{"formula": "GeO", "sg": "#129", "case": "neutral vacancy on the oxygen sublattice, 32-atom supercell", "xc": "r2SCAN+rVV10", "average outward relaxation of the first-neighbor shell around the defect [Å]": -0.069, "greatest distance moved by any host atom [Å]": 0.072}
{"formula": "RuRh2Co2", "sg": "#139", "xc": "PET-OMat-S (machine-learned potential)", "remark": "without LO-TO splitting", "highest optical phonon frequency at Γ [cm-1]": 248}
{"formula": "Sr2LaTaAs4", "sg": "#12", "case": "(100) slab, 7.1 Å slab", "xc": "vdW-DF2", "density of states N(E) averaged over approximately EF ± 0.2 eV [states/eV per atom]": 0.518}
{"formula": "BaYCu2O5", "sg": "#123", "case": "neutral vacancy on the oxygen sublattice (site 2 of 2), 36-atom supercell", "xc": "DFT (r2SCAN)", "remark": "doubtful", "density of states N(E) averaged over approximately EF ± 0.4 eV [states/eV per atom]": 0.337}
{"formula": "Sr2SeS", "sg": "#123", "case": "antimony replacing selenium, 1 out of 8", "xc": "DFT-PBE", "theoretical largest eigenvalue gap in the neighborhood of the Fermi level [eV]": 1.731, "theoretical energy separation between the highest filled and lowest empty states [eV]": 0.000}
{"formula": "HfSSe", "sg": "#160", "case": "bromine replacing selenium (site 2 of 2), 1 out of 8", "xc": "DFT-PBEsol", "remark": "doubtful: it includes the strain energy of another functional's geometry", "energy of substitution [eV]": -0.48}
{"formula": "BiSb3Se3Te3", "case": "ultrathin sheet", "xc": "DFT-PBEsol", "remark": "doubtful", "E_vac − E_CBM [eV]": 4.75}
{"formula": "Fe2PBr", "sg": "#99", "xc": "DFT (LDA)", "density of states N(E) averaged over approximately EF ± 0.2 eV [states/eV per atom]": 0.601, "mean Fermi velocity ⟨vF⟩ [10⁵ m/s]": 2.817, "near-EF spin polarization [%]": -14.23, "largest on-site spin moment [μ_B]": 2.371}
{"formula": "Bi2S3", "sg": "#166", "case": "antimony replacing sulfur (3-fold site), x_Sb = 16.7%", "xc": "r2SCAN+rVV10", "theoretical energy separation between the highest filled and lowest empty states [eV]": 0.000}
{"formula": "Ca2TiNbO6", "sg": "#123", "xc": "DFT (r2SCAN)", "theoretical band-gap energy [eV]": 0.00}
{"formula": "BiSeI", "sg": "#62", "case": "(010) slab, 4.2 Å slab", "xc": "HSE06@PBE", "E_vac − E_CBM [eV]": 3.79, "observed": "BiSeI (Pnma): electron affinity = 4.1 eV (film, UPS ionisation energy minus the measured optical gap)"}
{"formula": "RhCo", "sg": "#59", "case": "(100) slab, 6.5 Å slab", "xc": "DFT (LDA)", "net spin moment [μ_B/atom]": 0.97}
{"formula": "TiNbC2", "sg": "#123", "xc": "DFT-PBEsol", "lattice constant a [Å]": 3.101, "c-axis lattice parameter [Å]": 4.367, "crystal density [g/cm3]": 6.517, "mean distance to the closest neighbouring atom [Å]": 2.184, "C–neighbour distance averaged over the 6 closest atoms [Å]": 2.190}
{"formula": "Mg2Fe2Cl2I5Br", "case": "ultrathin sheet", "xc": "MACE-MPA-0 (machine-learned potential)", "enthalpy of mixing from the two-dimensional end members MgFeClBr3 and MgFeClI3 of the same structure type [meV per atom]": -4.827}
{"formula": "SbAs3N4", "case": "ultrathin sheet", "xc": "DFT-PBE", "remark": "doubtful", "E_vac − E_CBM [eV]": 3.10}
{"formula": "ScCl3", "case": "ultrathin sheet", "xc": "MACE-MPA-0 (machine-learned potential)", "average in-plane Young's modulus of the sheet [N/m]": 19.92}
{"formula": "NbCo2SbS2", "sg": "#31", "xc": "DFT-PBEsol", "V/N [Å³/atom]": 15.9}
{"formula": "Ca4Se3S", "sg": "#221", "xc": "DFT-PBEsol", "B0 [GPa]": 56}
{"formula": "GeSi3C3Sn", "sg": "#8", "xc": "PET-MAD-S 1.6 (machine-learned potential)", "remark": "without LO-TO splitting", "highest optical phonon frequency at Γ [cm-1]": 721}
{"formula": "LiZnSb", "sg": "#59", "case": "cadmium replacing lithium, 1-in-8 doping, with +0.5% equibiaxial strain parallel to (100)", "xc": "vdW-DF-C09", "remark": "doubtful: it includes the strain energy of another functional's geometry", "energy of substitution [eV]": 1.69}
{"formula": "ZrTi4N5", "sg": "Immm", "case": "(001) surface, 22.9 Å film", "xc": "DFT-PBE", "surface energy γ [J/m^2]": 2.56}
{"formula": "TiTaSi2", "sg": "#71", "case": "(100) slab, 3.6 Å slab", "xc": "DFT-PBE", "remark": "doubtful", "density of states N(E) averaged over approximately EF ± 0.2 eV [states/eV per atom]": 0.982}
{"formula": "Li2TaNbO6", "sg": "R3", "xc": "DFT-PBE", "direction-averaged hole mass mh (harmonic mean) [m_e]": 1.937}
{"formula": "Al3InAs2Sb2", "sg": "#42", "xc": "DFT-PBEsol", "V/N [Å³/atom]": 27.1}